At the HISS level, LiYSTe (space group P3m1) shows a theoretical band gap of 2.9 eV.
According to LDA (VWN), V$_{5}$Pt (space group Cmmm) has a theoretical band gap of 0.0 eV.
In experiments on GeTe2 (phase not stated), the optical gap is 0.84 eV (film, annealed at 80 °C, partly crystallised, Tauc plot). According to GLLB-SC, germanium ditelluride (space group Fdd2) (ε$_{biax}$ = +3% in the (001) plane) has a theoretical band gap of 1.5 eV.
According to r²SCAN+D3(BJ), carbon dioxide (space group C2/c) has a theoretical band gap of 7.2 eV.
According to HSE06, hexagonal-diamond germanium (space group P6$_{3}$/mmc) has a theoretical band gap of 0.3 eV.
At the AM05 level, cadmium hafnate (space group R$\bar{3}$) shows a theoretical band gap of 3.0 eV.
According to PBEsol+DMFT, PtNiIrAl$_{3}$ (space group P4mm) has a theoretical band gap of 0.0 eV.
At the HSE06 level, Cu2ZnI3Cl (space group Cm) shows a theoretical band gap of 2.8 eV.
At the HSE06 level, ordered InAsS$_{0.5}$Te$_{2.5}$ (space group R3m) (at the lattice parameters of Bi$_{2}$As$_{2}$STe$_{5}$) shows a theoretical band gap of 0.6 eV.
According to r²SCAN, CaAg$_{2}$GeS$_{4}$ (space group I222) has a theoretical band gap of 0.7 eV.
According to AM05, BaMgGa$_{3}$ (space group I$\bar{4}$m2) has a theoretical band gap of 0.0 eV.
At the rMS-RPBEl level, Mg$_{2}$InRu$_{3}$Ir$_{3}$Sn$_{3}$ (space group Imm2) shows a theoretical band gap of 0.0 eV.
According to LDA, LiAs$_{3}$ (space group C2/m) has a theoretical band gap of 0.0 eV.
At the mTASK level, SrPbCdO$_{2}$Br$_{2}$ (space group Cm) shows a theoretical band gap of 4.5 eV.
According to GW (G₀W₀@HSE06), Mg$_{2}$CdZn$_{3}$Te$_{6}$ (space group P3m1) (biaxially strained by +2.4% in the (0001) plane, cell otherwise fixed) has a theoretical band gap of 2.4 eV.
At the HISS+SOC level, CaAl3Au4 (space group P4/mmm) shows a theoretical band gap of 0.0 eV.
According to WC, ScInS$_{2}$ (space group R3m) (ε$_{biax}$ = -3.6% in the (0001) plane) (remark: doubtful: the gap is so narrow that the bands may be crossed or inverted) has a theoretical band gap of 0.1 eV.
When Cd0.25Zn0.75S (alloy, P63mc) is measured, the band gap is 3.2 eV (film, optical absorption). At the HSE06 level, ordered Cd$_{0.25}$Zn$_{0.75}$S (space group R3m) shows a theoretical band gap of 2.7 eV.
As measured, AlP (zincblende, F-43m) has a band gap of 2.4 eV (indirect). According to SOGGA11-X, wurtzite aluminium phosphide has a theoretical band gap of 4.4 eV.
According to HSE06, TaWAl$_{2}$ (space group Pm) has a theoretical band gap of 0.0 eV.
At the r²SCAN level, lanthanum indate (space group P6$_{3}$/mmc) (ε$_{biax}$ = +1.2% in the (0001) plane) shows a theoretical band gap of 2.7 eV.
According to GGA-PBEsol, Mg$_{2}$ZnO$_{3}$ (space group Immm) (applied [010]–[100] shear of +2.4%) has a theoretical band gap of 2.8 eV.
According to HSE06, RbAgTe (space group P$\bar{6}$m2) has a theoretical band gap of 1.2 eV.
According to GGA-PBEsol, Y4NiCu3 (space group P4/mmm) (on the lattice of Sc4NiCu3) has a theoretical band gap of 0.0 eV.
Measurements on CdZn3Se4 (alloy, F-43m) find a band gap of 2.46 eV (film, 15 K, photoluminescence). According to HSE06, CdZn3Se4 (space group R3m) has a theoretical band gap of 1.9 eV.
According to HSE06, ordered BeSn$_{0.5}$Ge$_{0.5}$As$_{2}$ (space group I$\bar{4}$) (ε$_{biax}$ = +1% in the (001) plane) has a theoretical band gap of 1.3 eV.
At the HSE06 level, ordered TaGe$_{0.25}$Si$_{1.75}$ (space group Pmm2) shows a theoretical band gap of 0.0 eV.
According to GGA-PBEsol, HfMnAu$_{4}$ (space group C2/m) (applied [010]–[100] shear of +4.5%) has a theoretical band gap of 0.0 eV.
According to rSCAN, MoRu$_{3}$Ge$_{2}$ (space group P4/mmm) has a theoretical band gap of 0.0 eV.
At the HSE06 level, Na$_{3}$TeF (space group Pm$\bar{3}$m) (uniaxially strained by +3.6% along [111]) shows a theoretical band gap of 3.1 eV.
When Zn0.5Cd0.5Se (alloy, F-43m) is measured, the band gap is 2.1 eV (experimental value quoted from Adachi's 2009 compilation). At the CAM-B3LYP level, ordered Zn$_{0.5}$Cd$_{0.5}$Se (space group P$\bar{4}$m2) shows a theoretical band gap of 4.4 eV.
In experiments on Cu2WS4 (I-42m), the optical gap is 2.1 eV (roughly, at an unstated temperature, by diffuse reflectance, on a powder). According to rVV10, I-copper tungsten sulfide has a theoretical band gap of 1.4 eV.